CuZr2 (space group No. 140) was studied in DFT-PBE, where its volume per atom equals 19.2 Å^3/atom. In experiments on CuZr2 (I4/mmm), the volume is 19.33 Å³/atom (diffraction).